ordered Sb$_{2}$Se$_{0.5}$Te$_{2.5}$(010) slab in Cm, 8.5-Å-thick slab by DFT (PBE) => E$_{vac}$ − E$_{CBM}$ 4.02 eV
ordered Bi$_{2}$Se$_{1.5}$Te$_{1.5}$ in Cm, neutral selenium on the bismuth site (site 1 of 4), supercell size: 30 atoms by r2SCAN+D3(BJ) => mean radial shift ⟨Δr⟩ of the defect's first neighbours (negative if inward) -0.027 angstrom, maximum atomic displacement in the host lattice 0.281 angstrom
In2Ga3As5 in Cm, (010) surface, 6.2 Å film by hybrid DFT (HSE06) => E$_{vac}$ − E$_{CBM}$ 4.39 eV
hexagonal close-packed lutetium(11$\bar{2}$0) slab, 5.2-Å-thick slab by WC => DOS near E$_{F}$ (about ±0.2 eV) 1.812 states/eV per atom
MgZnSSe(11$\bar{2}$0) slab in P3m1, 8.1-Å-thick slab by PBE0@PBE => ionization potential 7.27 eV
Sn$_{2}$GeSeTe$_{2}$ in P3m1, neutral tin vacancy defect (next to 6 Te), relative to the pure elements, supercell of 24 atoms by MACE-MPA-0 (machine-learned potential) => formation energy 0.62 eV
Li$_{4}$AgF$_{5}$ (lithium silver fluoride) in C2/m, neutral lithium self-interstitial, relative to the pure elements, supercell of 30 atoms by SevenNet-l3i5 (machine-learned potential) => formation energy -0.80 eV
BiSbTe$_{3}$ in R3m by r2SCAN+rVV10 (remark: doubtful: it includes the strain energy of another functional's geometry) => ΔE$_{f}$ -0.19 eV per atom
bismuth(III) telluride in R$\bar{3}$m, isolated sheet, 3-layer stack by DFT (LDA) => ionization potential 5.19 eV [expt.: Bi2Te3 (R-3m): ionisation energy = 5.3 eV (photoemission threshold)]
Na2HCl, (11-20) film, about 7 Å thick ({110} on the underlying cubic axes), with I for the outermost Cl by DFT (PBE) => ionization potential 5.31 eV
Zn$_{2}$GaAl$_{3}$O$_{8}$ (zinc gallium aluminum oxide) in R$\bar{3}$m by DFT (PBEsol) => calculated VBM–CBM gap 3.31 eV
tausonite (strontium titanium oxide), strontium-site lanthanum, dopant: La, 25% by DFT (PBE) => calculated gap between the highest occupied and lowest unoccupied levels 0.000 eV
NbWS$_{2}$TeSe, isolated sheet by MACE-MPA-0 (machine-learned potential) => ΔE$_{f}$ -0.71 eV per atom
PbSnSeTe in R3m, (11-20) surface, 4.4 Å film by DFT (r2SCAN) => specific surface energy 0.18 J/m2
SnSi$_{2}$CGe$_{2}$(100) slab in Imm2, 7.2-Å-thick slab by optB88-vdW (remark: doubtful: it includes the strain energy of another functional's geometry) => specific surface energy 0.94 J/m2
Na$_{2}$Mn$_{2}$CS in P4mm, neutral manganese self-interstitial, supercell size: 24 atoms by DFT (PBEsol) (remark: doubtful) => DOS near E$_{F}$ (about ±0.4 eV) 0.584 states/eV per atom, spin polarisation in the vicinity of the Fermi level -14.73 %, total spin moment m$_{s}$ of the cell 7.02 μ_B, largest local magnetic moment (spin contribution) 1.529 μ_B
ordered Mg$_{0.5}$Cd$_{0.5}$Te in P3m1, magnesium-site bismuth, on 1 of 9 sublattice sites by MACE-MPA-0+D3(BJ) (machine-learned potential) => substitutional energy 2.53 eV
Pt$_{2}$Si$_{3}$ (platinum silicide) in P6$_{3}$/mmc, neutral platinum vacancy defect, supercell size: 30 atoms, chemical potential limit: Si-rich by DFT (PBEsol) => formation energy 1.09 eV
ordered Mg$_{0.25}$Zn$_{0.75}$O(010) slab in Amm2, 11.9-Å-thick slab by DFT (PBE) => specific surface energy 2.55 J/m2
Pb5SeTe4 in R-3m, (11-20) surface, 9.0 Å film by DFT (PBEsol) => E$_{vac}$ − E$_{CBM}$ 3.94 eV
Hf$_{4}$N$_{3}$ (hafnium nitride) in I4/mmm, hafnium-site bismuth (5-fold site), dopant: Bi, 12.5% by DFT (PBEsol) => a 4.602 angstrom, unit-cell parameter c 9.033 angstrom, mean distance between the dopant and its 5 nearest neighbours 2.538 angstrom, relative change in volume per atom 5.634 %
zirconium germanate(001) slab in I4$_{1}$/a, 5.3-Å-thick slab by DFT (PBE) => E$_{vac}$ − E$_{CBM}$ 3.59 eV
rhombohedral BFO by DFT (PBE) (remark: not the ground state) => DOS near E$_{F}$ (about ±0.4 eV) 0.581 states/eV per atom, spin polarisation in the vicinity of the Fermi level -51.70 %, largest local magnetic moment (spin contribution) 3.236 μ_B [expt.: ordered moment = 4.11 μB (rhombohedrally distorted perovskite, single crystal, for Fe)]
Ba2CuHgS4 in P4/mmm, neutral Cu vacancy, 32-atom cell, from the pure elements by SevenNet-l3i5 (machine-learned potential) => formation energy 0.54 eV
hcp metallic lead(0001) slab, 8.7-Å-thick slab by DFT (PBEsol) => average nearest-neighbor distance 3.441 angstrom, slab thickness d between the centres of the outermost atoms 5.770 angstrom, closest atom–atom distance 3.441 angstrom
In2GaSe2S in Cm by PBE+D3(BJ) => cell volume per atom 26.8 Å^3/atom
GaAlNP in P3m1, (11-20) surface, 7.0 Å film by DFT (PBEsol) => average nearest-neighbor distance 1.973 angstrom, slab thickness d between the centres of the outermost atoms 6.348 angstrom, closest atom–atom distance 1.802 angstrom
SnHfTe2Se2, 2D slab by WC (remark: doubtful) => work function Φ 5.55 eV
pyrite-type palladium diselenide(111) slab, 7.2-Å-thick slab by DFT (PBEsol) (remark: doubtful: it includes the strain energy of another functional's geometry) => specific surface energy 0.74 J/m2
CsTlClI in P4mm, chlorine-site selenium, dopant: Se, 12.5% by HSE06@PBE => calculated max. energy gap near E$_{F}$ 2.055 eV, calculated gap between the highest occupied and lowest unoccupied levels 0.846 eV, total spin moment m$_{s}$ of the cell 1 μ_B, largest local magnetic moment (spin contribution) 0.186 μ_B
In4GaP2As3 in Imm2 by DFT (PBE) => Hill-averaged shear modulus G$_{H}$ 29.61 GPa, isotropic Young's modulus in the Voigt–Reuss–Hill (VRH) scheme 75.20 GPa, Hill-averaged Poisson ratio 0.270, theoretical Vickers hardness (H$_{v}$, empirical model) 4.471 GPa, longitudinal wave velocity of the polycrystalline aggregate 4.339 km/s, polycrystalline transverse sound velocity 2.436 km/s
SrLaSn$_{8}$ intermetallic in Amm2 by DFT (PBE) => DOS near E$_{F}$ (about ±0.4 eV) 0.497 states/eV per atom, E$_{mix}$ (ref. SrSn$_{4}$ and LaSn$_{4}$, both Cmcm) -0.780 meV/atom